Simulation summary

When Er2Ba3P4S16 (Pbcn) is measured, the volume is 24.56 Å³/atom (293 K, diffraction). r²SCAN+D4 gives Er2Ba3P4S16 in Pbcn an average volume per atom of 25 Å³/atom.
Measurements on YbSe (Fm-3m) find a volume of 26.09 Å³/atom (diffraction). vdW-DF-cx predicts that rock-salt YbSe has an average volume per atom of 24 Å³/atom.
As measured, RbBa2P5O15 (Pc) has a volume of 14.94 Å³/atom (173 K, diffraction). optB88-vdW gives RbBa2P5O15 in Pc an average volume per atom of 15 Å³/atom.
revPBE predicts that B3 BeTe has an average volume per atom of 23 Å³/atom.
Experimentally, Au2Ti (I4/mmm) has a volume of 16.74 Å³/atom (diffraction). PET-OMATPES (a learned potential that was trained on r²SCAN), at its own relaxed structure and not DFT's predicts that Au2Ti in I4/mmm has an average volume per atom of 17 Å³/atom.
Experimentally, CaTiSiO5 (C2/c) has a volume of 11.45 Å³/atom (diffraction). revPBE+D3 gives CaTiSiO5 in C2/c an average volume per atom of 12 Å³/atom.
Measurements on RbAg2SbS4 (P3221) find a volume of 26.49 Å³/atom (diffraction). DFT (r2SCAN) predicts that RbAg2SbS4 in P3221 has an average volume per atom of 27 Å³/atom.
In experiments on FeBiBa2S5 (Pnma), the volume is 26.52 Å³/atom (293 K, diffraction). LAK gives FeBiBa2S5 in Pnma an average volume per atom of 28 Å³/atom.
Experiment gives Cr2Zr (Fd-3m) a volume of 15.65 Å³/atom (diffraction). PBE+D3 predicts that cubic Laves phase Cr2Zr has an average volume per atom of 15 Å³/atom.
In experiments on CuF2 (P21/c), the volume is 11.45 Å³/atom (diffraction). rVV10 gives monoclinic CuF2 an average volume per atom of 12 Å³/atom.
Experiment gives Yb (P63/mmc) a volume of 41.63 Å³/atom (diffraction). rVV10 gives Yb in Fm-3m an average volume per atom of 33 Å³/atom.
In experiments on MgS (Fm-3m), the volume is 17.61 Å³/atom (diffraction). revPBE gives B1 MgS an average volume per atom of 18 Å³/atom.